Calculated properties

Al3GaIn3P7 in #8, V_P[0] (site 1 of 7), 42-atom host supercell | GAM | computed widest gap in the density of states around EF 0.207 eV | computed energy of the lowest unoccupied state relative to the highest occupied state 0.000 eV
ErTiGe in P4/nmm | r2SCAN meta-GGA | total magnetic moment per atom 1.2 Bohr magnetons per atom [expt.: saturation moment per atom = 2.767 μB (polycrystal, in a saturating field, 2 K, magnetisation isotherm up to 7 T)]
Ti2Rh4Ni2B in I4/mmm | vdW-DF-C09 | density of states within about 0.4 eV of the Fermi energy 0.559 states/eV per atom
HfTe in #129 | rVV10 | ΔEf -0.6 eV/atom
(11-20)-oriented AuLiH2 surface in #166, slab thickness = 4.7 Å | HSE12 | electron affinity 3.0 eV
LaNiCuSi2, (100) film, about 8 Å thick (on the ordered crystal's own axes), with Ag for the outermost Cu | HSE06 hybrid DFT | density of states within about 0.2 eV of the Fermi energy 0.396 states/eV per atom
YIrSn in Pnma | r2SCAN meta-GGA | length of lattice vector a 6.996 Å | b lattice parameter 4.551 Å | length of lattice vector c 7.992 Å [expt.: a = 6.936, b = 4.516, c = 7.968 Å (Guinier powder X-ray diffraction, on the paper's own axes)]
SnInCu6 in #187 | HSE06 hybrid DFT | density of states within about 0.2 eV of the Fermi energy 0.248 states/eV per atom